{"compound": "CsAsCl6", "space_group": "P1", "method": "hybrid DFT (HSE06)", "calculated minimum direct band gap [eV]": 3.84}
{"compound": "YHS", "space_group": "P-6m2", "method": "hybrid DFT (HSE06)", "calculated minimum direct band gap [eV]": 3.05, "theoretical density [g/cc]": 4.49, "formation energy with respect to competing phases [meV per atom]": -78}
{"compound": "InBr", "space_group": "Fm-3m", "method": "hybrid DFT (HSE06)", "calculated minimum direct band gap [eV]": 1.59, "measured": "InBr (Cmcm): smallest direct gap 2.33 eV (2 K, polarised reflection)"}
{"compound": "InNaSe2", "space_group": "R-3m", "method": "hybrid DFT (HSE06)", "calculated minimum direct band gap [eV]": 2.11}
{"compound": "ZnCa2Br6", "space_group": "Cm", "method": "r2SCAN+rVV10", "calculated minimum direct band gap [eV]": 3.82}
{"compound": "PTeBr9", "space_group": "Ima2", "method": "hybrid DFT (HSE06)", "calculated minimum direct band gap [eV]": 2.20}
{"compound": "MgTlCl3", "space_group": "Pm-3m", "method": "r2SCAN+rVV10", "calculated minimum direct band gap [eV]": 4.72}
{"compound": "CoF2", "space_group": "P42/mnm", "method": "hybrid DFT (HSE06)", "calculated minimum direct band gap [eV]": 5.05, "theoretical density [g/cc]": 4.54, "measured": "density 4.46 g/cm³ (tetragonal)"}
{"compound": "AuCrTeSe", "space_group": "R3m", "method": "hybrid DFT (HSE06)", "calculated minimum direct band gap [eV]": 1.53}
{"compound": "Ca3LiSiCl3", "space_group": "Pm-3m", "method": "hybrid DFT (HSE06)", "calculated minimum direct band gap [eV]": 0.63}
{"compound": "Bi2SeS2", "space_group": "P-3m1", "method": "hybrid DFT (HSE06)", "calculated minimum direct band gap [eV]": 1.62}
{"compound": "AlRbF4", "space_group": "P4/mbm", "method": "hybrid DFT (HSE06)", "calculated minimum direct band gap [eV]": 9.66}
{"compound": "MoLi2O3", "space_group": "P-1", "method": "r2SCAN+U", "calculated minimum direct band gap [eV]": 1.32}
{"compound": "BaAl2O(BO3)2", "space_group": "R32", "method": "DFT (r2SCAN)", "calculated minimum direct band gap [eV]": 5.31, "measured": "optical gap 6.19 eV"}
{"compound": "AlPO4", "space_group": "Cc", "method": "hybrid DFT (HSE06)", "calculated minimum direct band gap [eV]": 7.61}
{"compound": "Te3Cl2", "space_group": "P21/c", "method": "hybrid DFT (HSE06)", "calculated minimum direct band gap [eV]": 2.03, "measured": "band gap 1.35 eV (single crystal, electrical conductivity vs temperature)"}
{"compound": "Te3SeO8", "space_group": "P21", "method": "HSE06+D3", "calculated minimum direct band gap [eV]": 4.38, "theoretical density [g/cc]": 5.76}
{"compound": "NaNbWO6", "space_group": "R3", "method": "hybrid DFT (HSE06)", "calculated minimum direct band gap [eV]": 3.78, "calculated band gap in the presence of spin-orbit coupling [eV]": 3.71}
{"compound": "AlCs2BrF4", "space_group": "P4/mmm", "method": "hybrid DFT (HSE06)", "calculated minimum direct band gap [eV]": 5.74}
{"compound": "ordered Rb0.5Na0.5H", "space_group": "P4/nmm", "method": "hybrid DFT (HSE06)", "calculated minimum direct band gap [eV]": 4.50}
{"compound": "AuNaSe", "space_group": "I4/mmm", "method": "hybrid DFT (HSE06)", "calculated minimum direct band gap [eV]": 2.81}
{"compound": "CuKF3", "space_group": "P4/mbm", "method": "DFT (r2SCAN)", "calculated minimum direct band gap [eV]": 1.35}
{"compound": "NO2BrF6", "space_group": "P1", "method": "hybrid DFT (HSE06)", "calculated minimum direct band gap [eV]": 5.76}
{"compound": "PbPdO2", "space_group": "Imma", "method": "hybrid DFT (HSE06)", "calculated minimum direct band gap [eV]": 1.70, "theoretical density [g/cc]": 9.43, "formation energy with respect to competing phases [meV per atom]": 8}